Simulation summary

[PBEsol] orthorhombic Cu3AsS2Se2 [#42], (100)-plane biaxial strain: +2.4%, cell clamped out of plane: theoretical band gap Eg = 0.00 eV
[PET-OMAD-S (machine-learned potential)] tetragonal Sr2Pt3LiAs4 [#115] (remark: without LO-TO splitting): ω_max(Γ) = 414 cm-1
[WC] B2 CuTi: E_f = -0.06 eV per atom [experiment: CuTi (P4/nmm): formation enthalpy = -22.2 kJ/mol (powder, calorimetry)]
[GW (G0W0 from r²SCAN)] tetragonal Sr2PdH4 [#139], in the Ca2PdH4 lattice: theoretical direct band gap = 1.694 eV
[r²SCAN+D3(BJ)] trigonal WV2S2Se4 [#156], NSP calculation (remark: doubtful: it includes the strain energy of another functional's geometry): energy relative to the ferromagnetically initialized configuration = 170.6 meV per V atom
[PBEsol+DMFT] tetragonal Ta4Rh [#87]: max. long-lived d moment (PM state) = 0.031 Bohr magnetons, largest instantaneous d-electron local moment = 1.273 Bohr magnetons, QP mass enhancement = 1.018
[HSE06] rhombohedral In4Al3P5As2 [#160], pressure: 4 GPa: dilatation ΔV/V = -4.769 %
[PBEsol] tetragonal Nb5W2 [#139]: atomic volume = 16.9 Å³ per atom
[PBEsol] orthorhombic Re3MoO12 [#47]: atomic volume = 13.4 Å³ per atom
[mBJ] HfSn3O8 [P2], at 3 GPa: electron effective mass m* = 0.38 m_0
[r²SCAN-L] rhombohedral Pb4SSe2Te [#160]: E_f = -0.63 eV per atom
[PBEsol] 2H-InAs, strained +2.25% in shear between [0001] and [1-100]: energy difference ΔE with respect to the unstrained lattice = 0.908 meV atom⁻¹, shear stress component = 0.463 GPa
[r2SCAN] VTi2Si2C5 [P3m1]: E_f = -0.17 eV per atom
[PBEsol] CsGeTaS5 [P-1], +1.2% biaxial strain in the (001) plane (remark: doubtful): electron effective mass m* = 0.52 m_0
[PET-MAD-S 1.6+D3(BJ) (machine-learned potential)] triclinic ZrTeFI [#1]: bulk modulus B0 = 36 GPa
[SevenNet-0 (machine-learned potential)] tetragonal Cd2ZnSe2Te [#119] (remark: without LO-TO splitting): ω_max(Γ) = 181 cm-1
[r2SCAN] hexagonal Hf2Rh2GaAl [#187]: ρ_calc = 11.08 g/cm³, mean nearest-neighbour distance = 2.667 Å, unit cell dimension a = 4.395 Å, c-axis length = 5.910 Å, Hf-site bond length averaged over the 14 nearest neighbours = 2.939 Å
[PBEsol] GdGa2Sb [P4/mmm] (remark: doubtful): average vF = 5.655 10⁵ m/s
[MACE-MPA-0 (machine-learned potential)] tetragonal LuSc2ZnN [#123]: second-order elastic constant C44 = 70.55 GPa, ν (Hill average) = 0.235, polycrystalline longitudinal elastic wave velocity vl = 5.397 km/s, polycrystalline transverse sound velocity = 3.175 km/s, elastic-constant Debye temperature TD = 400.6 K
[MGGAC] orthorhombic CeNi [#63], +1% uniaxial deformation along [010]: D(E) averaged from about 0.2 eV below to about 0.2 eV above EF = 2.022 states/eV per atom, average vF = 1.686 10⁵ m/s
[PBEsol] rhombohedral Sc2NiAl3 [#166]: bulk modulus B0 = 106 GPa
[PET-OMAD-S (machine-learned potential)] tetragonal BaSr2Ti3O9 [#123], (100)-plane biaxial strain: +1%, cell clamped out of plane: energy difference ΔE with respect to the unstrained lattice = 3.011 meV atom⁻¹, mean biaxial stress (tension positive) = 3.914 GPa
[HSE06+BSE] Ba2HfZrF12 [C222], +0.5% biaxial strain in the (100) plane: binding energy of the lowest zero-momentum exciton = 2.466 eV, spectral position of the lowest-energy bright exciton = 7.319 eV, refractive index at 589 nm including excitonic effects = 1.622
[SevenNet-0 (machine-learned potential)] tetragonal CaNiO2 [#123]: atomic volume = 12.3 Å³ per atom